Task: estimate the rSCAN result for BInN2 (#156).
Answer: hole mass (harmonic mean over directions) 0.428 m_e

Task: estimate the GFN1-xTB (tight binding) result for MoS4W (#187) ((0001)-plane biaxial strain: +2.4%) (remark: doubtful: it relaxed to a cell whose proportions differ from the given one's by over 8%).
Answer: hole mass (harmonic mean over directions) 0.652 m_e, energy relative to the unstrained cell 12.69 meV/atom and mean in-plane stress, positive in tension 4.738 GPa

Q: What does HSE06 hybrid DFT give for MnO4Se (#63) (remark: not the ground state)?
A: The calculated band gap is 2.4 eV.

Task: estimate the DFT (PBEsol) result for AgAl2Co (#123) ((001)-plane biaxial strain: -2%) (remark: doubtful).
Answer: energy relative to the unstrained cell 4.156 meV/atom

Q: What does revPBE give for Bi2SrV (#139) ((001)-plane biaxial strain: -0.5%)?
A: The net moment is 0.7 μB per atom.

Q: What does HSE06 hybrid DFT give for CuO2Sc (#156)?
A: The calculated band gap is 2.9 eV.
In experiments on CuO2Sc (phase not stated), the band gap is 3.5 eV.

Q: What does DFT (PBEsol) give for HfZrCrN3 (Imm2) (remark: doubtful)?
A: The density of states within about 0.2 eV of the Fermi level is 0.424 states/eV per atom.

Q: What does DFT (PBE) give for InAl5P6 (Cm)?
A: The hole mass (harmonic mean over directions) is 0.334 m_e.

Q: What does DFT (PBEsol) give for theta-NTa (#187) ((0001)-plane biaxial strain: -0.5%)?
A: The volume is 11 Å³ per atom.
Measurements on unstrained NTa (P-6m2) find a volume of 10.78 Å³/atom (diffraction).

Task: estimate the r2SCAN meta-GGA result for CSi (#119) ((001)-plane biaxial strain: +2%).
Answer: density of states within about 0.2 eV of the Fermi level 0.240 states/eV per atom and mean in-plane stress, positive in tension 2.673 GPa

Task: estimate the RPBE result for CdMgS2 (#160) ((0001)-plane biaxial strain: -2%).
Answer: mean electron mass 0.20 electron masses

Task: estimate the DFT (PBEsol) result for C5Nb3Ta2 (#12).
Answer: density of states within about 0.2 eV of the Fermi level 0.326 states/eV per atom

Q: What does PBE+U give for RbNiHfO4 (Imm2)?
A: The volume is 20 Å³ per atom.

Task: estimate the DFT-LDA result for Cu2O3Sr (#65) (under 4.5 GPa).
Answer: volume 12 Å³ per atom

Q: What does GFN1-xTB (tight binding) give for HfN4Si2 (#6) (under 10 GPa)?
A: The volume is 11 Å³ per atom.

Task: estimate the DFT (PBEsol) result for C2SiZr (#123).
Answer: elastic constant C13 109.6 GPa, elastic constant C33 337.1 GPa, elastic constant C44 99.50 GPa, Drude plasma energy (mean over directions) 5.393 eV, Drude plasma energy (in the basal plane) 5.008 eV and Drude plasma energy (along c) 6.091 eV

Task: estimate the PET-OMat-S (machine-learned potential) result for ZrSi7C8 (P3m1) (remark: without LO-TO splitting).
Answer: top optical phonon 889 cm⁻¹

Task: estimate the DFT (PBEsol) result for AlN5W4 (#87) (under 3 GPa) (remark: doubtful).
Answer: density of states within about 0.2 eV of the Fermi level 0.215 states/eV per atom

Task: estimate the PW91 result for Ir3MnN (Pm-3m) (remark: not the ground state).
Answer: net moment 0.9 μB per atom

Q: What does r2SCAN meta-GGA give for AlGaIn2S6 (#146)?
A: The calculated band gap is 1.5 eV.

Task: estimate the BLYP result for I3PbTl (#221).
Answer: Poisson's ratio (Hill average) 0.338

Task: estimate the SevenNet-l3i5 (machine-learned potential) result for Sr2AlNbO6 (P4/mmm).
Answer: bulk modulus 162 GPa

Task: estimate the PBE+U result for GdHfF7 (P21).
Answer: volume 16 Å³ per atom

Task: estimate the WC result for a sheet of MnSb2Se2Te2.
Answer: largest spin moment on one atom 3.973 μB